Compound	Space group	System	Functional	Remark	Result	expt.
Ca₂Pt₃InGa₄	P4̄m2	neutral platinum vacancy (V_Pt) (8-fold site), 30-site supercell	r²SCAN+SOC	-	average DOS within approximately ±0.4 eV of the Fermi level 0.432 states/eV per atom	-
Y₈GaSe₄S₃	R3̄m	iodine atom occupying a selenium lattice site (I_Se) (site 2 of 2), with 25% iodine	TM	-	average DOS within approximately ±0.4 eV of the Fermi level 0.358 states/eV per atom	-
CaZnIn₅	P4/mmm	hafnium atom occupying a calcium lattice site (Hf_Ca), 1-in-4 replacement	rev-vdW-DF2	-	average DOS within approximately ±0.4 eV of the Fermi level 0.409 states/eV per atom	-
Sc₄SiTe₃	I4/mmm	nickel atom occupying a silicon lattice site (Ni_Si), 1-in-4 replacement	GGA-PBEsol	-	average DOS within approximately ±0.4 eV of the Fermi level 0.458 states/eV per atom	-
TaNbW₂Se₈	P3m1	indium atom occupying a tungsten lattice site (In_W) (site 2 of 2), 1-in-8 replacement	HSE	doubtful: the cells may differ in a second way, such as a distortion that only some of them made, so their differences needn't come from the stated change	average DOS within approximately ±0.4 eV of the Fermi level 0.357 states/eV per atom	-
La6BiAs3Te2	P-1	neutral Te-on-As antisite (site 2 of 2), 36-atom cell	r²SCAN+SOC	-	average DOS within approximately ±0.4 eV of the Fermi level 0.402 states/eV per atom	-
TaW5Mo3	P-1	-	HSE	-	average DOS within approximately ±0.4 eV of the Fermi level 0.340 states/eV per atom	-
Fe2AlB2	P4/mbm	-	r²SCAN	-	average DOS within approximately ±0.4 eV of the Fermi level 0.152 states/eV per atom; spin polarization around the Fermi energy 40.97 %; maximum spin magnetic moment on a single atom 1.605 μB	Fe2AlB2 (Cmmm): ordered moment 1.3 μB (for Fe, at 8 K, by neutron diffraction, on a powder)